DFT results

Calculations on elemental silicon-I with MS2 (remark: without LO-TO splitting) yield a highest optical phonon frequency at Γ of 537 cm⁻¹. Experimentally, it has a highest zone-centre phonon of 520.9 cm⁻¹ (Raman).

With LDA+SOC, we obtain for tetragonal RhTi (-3% biaxial strain in the (110) plane) an average DOS within approximately ±0.2 eV of the Fermi level of 1.265 states/eV per atom and an average Fermi velocity of 3.498 10⁵ m/s.

With DFT-r2SCAN, we obtain for Lu4TiO4Se4 [C2/m] (remark: doubtful: it includes the strain energy of another functional's geometry) an enthalpy of formation of -2.98 eV per atom.

With r²SCAN+rVV10, we obtain for PtSeTe [P3m1] (P3m1 order with 100% unlike pairs) (remark: doubtful: it includes the strain energy of another functional's geometry) a total energy minus that of the P3̄m1 configuration in which 50% of pairs are unlike of -14.95 meV atom⁻¹.

Calculations on LiBeAs [P4/nmm] with SevenNet-l3i5 (machine-learned potential) yield a volume of 14.5 Å³ per atom. In the lab, LiBeAs (P4/nmm) shows a volume of 14.57 Å³/atom (diffraction).

With DFT-r2SCAN, we obtain for In₄TeSe₂S [Fmm2] (-2% biaxial strain in the (001) plane) a first-shell In bond distance (max.) of 3.595 Å and a lattice strain Δd/d0 of the (001) planes of 1.757 %.

With PET-OMat-S+D3(BJ) (machine-learned potential), we obtain for Cr₂CuK₃O₈ [P3̄m1] a bulk elastic modulus of 49 GPa.

Calculations on SnCa [Cmcm] with DFT-PBEsol yield an average DOS within approximately ±0.2 eV of the Fermi level of 0.497 states/eV per atom and an average Fermi velocity of 4.345 10⁵ m/s.

Calculations on Sn₄ZnMgO₁₀ [Amm2] (-2% biaxial strain in the (001) plane) with PET-OMat-S (machine-learned potential) yield a volume of 13.3 Å³ per atom.

Calculations on RbCaBr3 [Pm-3m] with DFT-PBEsol yield a mass density of 3.408 g cm⁻³, an average nearest-neighbor distance ⟨dNN⟩ of 3.045 Å, a lattice constant a of 5.625 Å and a mean bond length between the Ca site and its 6 nearest neighbours of 2.812 Å.

With DFT-PBE, we obtain for TiFeLa₂O₆ [P4/mmm] (at 3 GPa) a volume of 12.0 Å³ per atom.

With MACE-MPA-0 (machine-learned potential), we obtain for AlGa₂P₃ [P3m1] a volume of 20.9 Å³ per atom.

Calculations on MnCdZn2O4 [P3m1] with PET-OMat-S (machine-learned potential) yield a lowest ω_opt(Γ) (< 0 if imaginary) of 49.95 cm⁻¹.

With DFT-PBE, we obtain for Al₂BiLuO₆ [R3] a calculated bandgap of 3.00 eV.

With PBE+U, we obtain for MnVAlO4 [Imma] a net magnetic moment μ of 0.00 μB per atom.

Calculations on a sheet of MoSeTe (+1.5% uniaxial strain in its plane, at right angles to a shortest lattice vector, other dimensions held) with DFT-PBE (remark: doubtful) yield an EA of 4.31 eV.

With PET-OMat-S (machine-learned potential), we obtain for alpha-lithium ferrophosphate (-2% biaxial strain in the (001) plane) (remark: not the ground state) an E_strained − E_unstrained of 5.241 meV atom⁻¹ and a direction-averaged in-plane stress σip (positive for tension) of -3.987 GPa.

Calculations on NbVCB [R3m] (on the lattice of VNbCN) with BLYP (remark: doubtful: the average over energy may be far from the value at the Fermi level itself, and can even change the other way) yield an average DOS within approximately ±0.2 eV of the Fermi level of 0.459 states/eV per atom.

With TPSS, we obtain for LuYSi₂O₇ [C2] (-0.8% uniaxial strain along [001]) an electron effective mass m* of 0.49 m0.

With B3LYP, we obtain for CdAs2 [I4122] (-1% biaxial strain in the (001) plane) a calculated bandgap of 1.20 eV. As measured, unstrained CdAs2 (tetragonal, I4122) has a band gap of 1.0 eV.

Calculations on Al₂GaSb₃ [P3m1] with DFT-PBE yield a volume of 30.0 Å³ per atom.

With DFT-PBEsol, we obtain for TiZr₂N₃ [P2₁/m] an average DOS within approximately ±0.4 eV of the Fermi level of 0.361 states/eV per atom.

Calculations on AuBS₂ [P3m1] with DFT-PBEsol yield a volume of 15.7 Å³ per atom.

With CHGNet 0.3.0 (machine-learned potential), we obtain for lithium metaborate (LiBO₂) [P2₁/c] a volume of 9.9 Å³ per atom. In the lab, LiBO2 (P21/c) shows a volume of 9.26 Å³/atom (diffraction).

With SevenNet-l3i5 (machine-learned potential), we obtain for Ge₅Si₇ [P3m1] an enthalpy of formation of 0.01 eV per atom.

Calculations on tetragonal strontium tin oxide (at 2.5 GPa) with HSE06@PBE yield a calculated bandgap of 3.58 eV. When SrSnO3 (Pnma) is measured, the optical gap is 3.88 eV (298 K, direct allowed transition, undoped, UV-visible absorption).

With DFT-PBE, we obtain for Hg2SSe [P-4m2] (+0.5% biaxial strain in the (001) plane) a lowest ω_opt(Γ) (< 0 if imaginary) of 21.60 cm⁻¹.

With MEAM (force field), we obtain for γ-titanium monoaluminide [P4/mmm] (+2.4% biaxial strain in the (100) plane) an E_strained − E_unstrained of 14.17 meV atom⁻¹ and a direction-averaged in-plane stress σip (positive for tension) of 5.660 GPa.

With PBE+SOC, we obtain for a sheet of tungsten telluride (WTe₂) (+1.5% biaxial strain in its plane) a calculated lowest direct band-gap energy E_dir of 0.595 eV.

With PBEsol+D3(BJ), we obtain for AlIn₂AsSb₂ [Pm] (remark: doubtful: it includes the strain energy of another functional's geometry) an enthalpy of formation of -0.03 eV per atom.

With DFT-PBEsol, we obtain for Sn₄CuAu₃ [P2/m] (-1% uniaxial strain along [001]) a volume of 21.5 Å³ per atom.

With DFT-PBE, we obtain for Sn₂Ga [Fm3̄m] a C11 of 48.61 GPa, a C12 of 37.49 GPa and a C44 of -4.00 GPa.